formula  space group  case  method  remark  phonon-limited resistivity at 300 K [μΩ cm]  experiment
Ni6GeAs  P4/mmm  -  r2SCAN  -  32.0  -
BaPdInSn  R3m  -  r2SCAN  -  36.9  -
Ag2Pt5Cu  I4/mmm  -  PBEsol  -  7.5  -
Ag5 Ba1  P6/mmm, hexagonal  -  PBEsol  -  21.1  -
delafossite PdCoO2  R-3m  +0.5% uniaxial strain along [0001]  r2SCAN  -  4.9  unstrained PdCoO2 (R-3m): resistivity = 1070 μΩ cm (single crystal, along c, 300 K)
LaAgSi  I-4m2  -  PBEsol  -  101.9  -
AlB2-type HfB2  P6/mmm  -  r2SCAN  doubtful: two programs disagree under PBEsol  5.0  resistivity = 10 μΩ cm
Ag1 Ca1 Si3  I4mm, tetragonal  -  PBEsol  -  23.6  -
Au5 Ti1  P-62m, hexagonal  -  r2SCAN  -  28.6  -
AlCu  P21/m  -  PBEsol  -  5.2  AlCu (C2/m): resistivity = 11.4 μΩ cm
Ba1 Cu2 In1  R-3m, rhombohedral  fixed BaPt2In cell  r2SCAN  -  34.3  -
BaNaMg2In2  P-3m1  on the lattice of BaCaMg2In2  PBEsol  -  51.9  -
Cu1 Pd5 Zn2  I4/mmm, tetragonal  -  r2SCAN  -  8.6  -
Ti4CN3  P-3m1  -  PBEsol  -  22.1  -
Ag2 Ba1 Zn1  R-3m, rhombohedral  -  PBEsol  -  19.9  -
Ag4 La1 Zn2  I4/mmm, tetragonal  fixed LaAg4Al2 cell  r2SCAN  -  25.5  -
RhIr2Al3  P4/mmm  on the lattice of RhNi2Al3  r2SCAN  -  4.2  -
MgLaNi2Ga2  P-3m1  -  PBEsol  -  30.7  -
Ir2 Ti1 Y1  P4/mmm, tetragonal  -  PBEsol  -  32.4  -
Ta3NbC2N2  Pmm2  -  r2SCAN  -  71.1  -
Ca1 Ir4 Y1  F-43m, cubic  -  r2SCAN  doubtful  145.8  -
Mo3 Pt1 Ti4  Pmmm, orthorhombic  -  r2SCAN  -  25.4  -
ordered Ba2Sb0.5P0.5  P4/mmm, tetragonal  fixed Ba4AsP cell  PBEsol  -  80.0  -
ordered Ca0.5Sr1.5Zn  P4mm, tetragonal  -  PBEsol  -  23.0  -